Computed values

r²SCAN+rVV10 run on tetragonal KPdPtGe2 (001) (space group I4mm), alternative termination finished: surface energy = 0.7 J/m²
PBE0 run on monoclinic Cd(HF)(AsF6)2 (space group P21/c) finished: volume = 14 Å³ per atom [experiment: volume 13.16 Å³/atom (200 K, diffraction)]
HSE06 momentum matrix elements and transition energies run on barium in Al18Ga18N36 finished: radiative electron capture coefficient = 0.198 10⁻¹³ cm³/s
VASP (PBEsol) run on cubic (3C) SiC with aluminum doping of 10^18.7 cm⁻³, grown at 1600 °C and anion share 1 finished: log10 of the holes per cm³ = 18.55, log10 of the compensating charge per cm³ = 14.19, supersaturation = -0.640 eV
r²SCAN run on RbAl(SO4)2 (space group P-3m1) finished: formation energy = -2.0 eV per atom
the learned potential PET-MAD, at its own relaxed structure and not DFT's run on Ca5Sn2S8 (space group Immm) finished: volume, as a learned potential alone relaxes it = 24.64 Å³ per atom, formation energy, as a learned potential alone relaxes it = -1.766 eV per atom, energy above rivals, as a learned potential alone relaxes it = 36 meV per atom
r²SCAN+rVV10 run on hexagonal LiCuTe (space group P63mc) finished: density = 5.92 g/cm³, cohesive energy = 3.34 eV/atom
r²SCAN+rVV10 run on hexagonal BaAlSi (11-22) (space group P-6m2) finished: surface energy = 0.9 J/m²
r²SCAN+rVV10 run on tetragonal RbTlF2 (001) (space group P4/nmm) finished: ionization potential = 5.8 eV
NEVPT2 run on trigonal ScGeSbO6 (space group P312), ion: Cr3+, site: Ge finished: energy of Cr³⁺'s ⁴T2 band = 2.34 eV, energy of Cr³⁺'s ⁴T1(F) band = 3.39 eV
PBE run on orthorhombic BaSb2 (111) (space group Cmcm) finished: work function = 3.5 eV
VASP (PBEsol with hybrid band edges) run on cubic BN crystal with 10^18.75 beryllium atoms per cubic centimeter, grown at a temperature of 1700 °C and an anion share of 1 finished: log10 of the holes per cm³ = 16.38, log10 of the compensating charge per cm³ = 14.16, supersaturation = 0.170 eV
LDA against the same structure run on tetragonal PdBi2, compare: structure finished: energy in LDA above the lower structure in its try's report = 52 meV per atom
r²SCAN+rVV10 run on orthorhombic ZrPtAu (space group Cmcm) finished: net magnetic moment = 0.0 μB per atom
r²SCAN run on tetragonal SrPt2Si2 (100) (space group P4/nmm) finished: surface energy = 1.0 J/m²
r²SCAN+rVV10 run on monoclinic CuGeI3 (space group P21/m) finished: volume = 32 Å³ per atom
r²SCAN run on tetragonal Ti5Mn10Al27Pb5 (space group P4mm) finished: density = 5.42 g/cm³, energy above competing phases = 31 meV/atom, cohesive energy = 3.85 eV/atom, states at Fermi level = 0.39 per eV per atom
HSE06 run on monoclinic Li2HfO3 (lithium hafnate) (space group C2/c) finished: formation energy = -2.9 eV per atom [experiment: formation enthalpy -1774 kJ/mol (monoclinic, 298 K)]
r²SCAN run on Lu3Mg2Sb3O14 (space group R-3m) finished: formation energy = -2.7 eV per atom
r²SCAN run on cubic CaIn2O4 (calcium indate) (space group Fd-3m) finished: net magnetic moment = 0.0 μB per atom
r²SCAN+D4 run on orthorhombic germanium monosulfide finished: theoretical excess of a free layer's least direct gap over its band gap = 0.00 eV, depth of a free layer's highest filled level below the vacuum's = 5.32 eV, step in the vacuum level across a free layer = 0.00 eV, theoretical excess of a free layer's band gap over the crystal's = 0.68 eV, net moment of a free layer = 0 μB per nm²
HSE06 run on β-strontium cyanamide (space group R-3m) finished: theoretical band gap = 4.4 eV
BEEF-vdW against the same mixture run on Li2PtAs (space group F-43m), compare: mixture finished: energy in BEEF-vdW above the mixture of its competing phases = 60 meV per atom
PBE run on Rb3BaAu2Sn2 (space group R-3m), no spin finished: volume = 47 Å³ per atom